{"formula": "PbTi2SiO8", "sg": "P3m1", "case": "at 3 GPa", "xc": "PBEsol", "calculated Eg (direct) [eV]": 1.939}
{"formula": "B31 NiSi", "case": "(001) plane strained biaxially by +0.5%", "xc": "PBEsol", "volume [Å³ per atom]": 12, "measured": "unstrained NiSi (Pnma): volume 12.09 Å³/atom (diffraction)"}